Simulation summary

zincochromite (Cr2O4Zn) by r²SCAN+U, at 300 K with vibrations -> V(300 K) from r2SCAN+U including phonons 10.42 Å³/atom [observed: volume 10.32 Å³/atom (298 K, diffraction)]
F6InNaNi [P312] by r²SCAN+U, at 300 K with vibrations -> V(300 K) from r2SCAN+U including phonons 13.75 Å³/atom